Calculated properties

Calculations on Ga2Al2AsSb3 [Pm] with r2SCAN meta-GGA yield a lattice constant a of 7.010 angstrom, a b lattice parameter of 4.255 angstrom, a c of 7.363 angstrom and an angle β between the conventional lattice vectors a and c of 90.02 °.
Calculations on S_N in LaNiBN [P4/nmm] (doped with 25% sulfur) with DFT (PBEsol) yield a lattice constant a of 3.812 angstrom, an avg. dopant–NN distance of 1.922 angstrom and a relative variation of the volume per atom of 6.238 %.
Calculations on sodium manganese nitride (Na2MnN2) [P-3m1] with DFT (PBEsol) yield a lattice constant a of 2.975 angstrom, a c of 8.727 angstrom, a density of 3.200 g/cm^3, an avg. NN distance rNN of 2.123 angstrom and a minimum distance between any two atoms of 1.991 angstrom.
Calculations on a 2D form of WTiTeSe3 with DFT (PBEsol) (remark: doubtful) yield a lattice constant a of 3.385 angstrom.
With DFT (PBEsol), we obtain for magnesium cadmium zinc telluride (Mg2CdZnTe4) [P3m1] a lattice constant a of 4.488 angstrom and a c of 14.78 angstrom.
Calculations on Ga2AsN [P-4m2] with DFT (PBEsol) yield a lattice constant a of 3.590 angstrom, a c of 5.091 angstrom, a density of 5.779 g/cm^3, an avg. NN distance rNN of 2.133 angstrom and an average distance d_avg from Ga to the 2 nearest atoms of 2.055 angstrom.
With DFT (PBEsol), we obtain for rubidium potassium rhodium fluoride (RbKRhF6) [F-43m] a lattice constant a of 8.392 angstrom.
Calculations on Cu_Ag in cesium yttrium silver chloride (Cs2YAgCl6) [Fm-3m] (substituted fraction x = 1/4) with DFT (PBEsol) yield a lattice constant a of 10.56 angstrom, a mean distance between the dopant and its 6 nearest neighbours of 2.902 angstrom and a relative variation of the volume per atom of -0.109 %.
Calculations on LiMg2Ag [Fm-3m] with DFT (PBE) yield a lattice constant a of 6.679 angstrom, a density of 3.643 g/cm^3, an avg. NN distance rNN of 2.892 angstrom and a minimum distance between any two atoms of 2.892 angstrom.
Calculations on Sn2Si3C5 [R3m] with DFT (PBEsol) yield a lattice constant a of 3.274 angstrom and a c of 40.38 angstrom.
With DFT (PBE), we obtain for Si substituting for Sb in antiperovskite Sr3NSb [Pm-3m] (1 in 7) a lattice constant a of 5.204 angstrom, a mean distance between the dopant and its 12 nearest neighbours of 3.627 angstrom and a relative variation of the volume per atom of -0.671 %.
Calculations on Cl_Se in Ga2TeSe [R3m] (-0.5% biaxial strain in the (0001) plane (indexed on the ordered cell), 1 in 7) with PBE+D3(BJ) yield a lattice constant a of 3.919 angstrom, a c of 24.36 angstrom, a mean distance between the dopant and its 3 nearest neighbours of 2.615 angstrom and a relative variation of the volume per atom of -0.065 %.
With PBE+D3(BJ), we obtain for Zn substituting for Ga in hexagonal GaTe [P63/mmc] (1 in 16) a lattice constant a of 4.091 angstrom, a c of 16.39 angstrom, a mean distance between the dopant and its 4 nearest neighbours of 2.578 angstrom and a relative variation of the volume per atom of -0.851 %.
With DFT (PBEsol), we obtain for nickel cobalt silicide (NiCo2Si6) [Immm] a lattice constant a of 3.775 angstrom, a b lattice parameter of 5.340 angstrom, a c of 11.31 angstrom, a density of 5.024 g/cm^3, an avg. NN distance rNN of 2.303 angstrom and an average distance d_avg from Co to the 8 nearest atoms of 2.303 angstrom.
Calculations on F_O (site 3 of 3) in hafnium tin oxide (HfSn3O8) [C2/m] (substituted fraction x = 1/16) with DFT-LDA yield a lattice constant a of 9.559 angstrom, a b lattice parameter of 6.459 angstrom, a c of 4.780 angstrom, a mean distance between the dopant and its 3 nearest neighbours of 2.167 angstrom and a relative variation of the volume per atom of 2.540 %.
With r2SCAN meta-GGA, we obtain for Li_Be in β-BeO (substituted fraction x = 1/16) a lattice constant a of 4.636 angstrom, a c of 2.714 angstrom, a mean distance between the dopant and its 4 nearest neighbours of 1.832 angstrom and a relative variation of the volume per atom of 2.113 %.
With DFT (PBEsol), we obtain for a (110)-oriented slab of intermetallic MgAg2La (roughly 10 angstroms thick, using the ordered phase's crystallographic axes) a lattice constant a of 5.046 angstrom, a b lattice parameter of 7.136 angstrom, an avg. NN distance rNN of 2.901 angstrom and a thickness between the outermost atoms of 8.140 angstrom.
With r2SCAN meta-GGA, we obtain for half-Heusler ZrCoSb a lattice constant a of 6.066 angstrom, a density of 8.093 g/cm^3, an avg. NN distance rNN of 2.627 angstrom and an average distance d_avg from Zr to the 4 nearest atoms of 2.627 angstrom. When it is measured, a = 6.068 Å (MgAgAs type (half-Heusler)).
With DFT (PBE), we obtain for sodium mercury oxide (Na2HgO2) [I4/mmm] a lattice constant a of 3.467 angstrom, a c of 13.48 angstrom, a density of 5.710 g/cm^3, an avg. NN distance rNN of 2.144 angstrom and a minimum distance between any two atoms of 2.003 angstrom. When it is measured, a = 3.42, c = 13.32 Å (diffraction).
With DFT (PBEsol), we obtain for Hf2ZrCN2 [Fmm2] a lattice constant a of 4.546 angstrom, a b lattice parameter of 4.547 angstrom, a c of 13.69 angstrom, a density of 11.46 g/cm^3, an avg. NN distance rNN of 2.260 angstrom and an average distance d_avg from Zr to the 6 nearest atoms of 2.281 angstrom.
Calculations on HfZrSi2Se2 [P4mm] with DFT (PBE) yield a lattice constant a of 3.569 angstrom, a c of 8.945 angstrom, a density of 7.052 g/cm^3, an avg. NN distance rNN of 2.680 angstrom and an average distance d_avg from Se to the 5 nearest atoms of 2.905 angstrom.
With r2SCAN meta-GGA, we obtain for Sb_Se in YSeH [P-6m2] (substituted fraction x = 1/8) a lattice constant a of 3.849 angstrom, a c of 3.994 angstrom, a mean distance between the dopant and its 12 nearest neighbours of 3.020 angstrom and a relative variation of the volume per atom of 2.450 %.
With DFT (PBE), we obtain for Al substituting for Ti in TiGeO4 [Pnc2] (1 in 4) a lattice constant a of 4.884 angstrom, a b lattice parameter of 4.466 angstrom, a c of 5.447 angstrom, a mean distance between the dopant and its 6 nearest neighbours of 1.936 angstrom and a relative variation of the volume per atom of -1.297 %.
With DFT (PBE), we obtain for a sheet of TaS2 a lattice constant a of 3.379 angstrom and a thickness between the outermost atoms of 3.064 angstrom.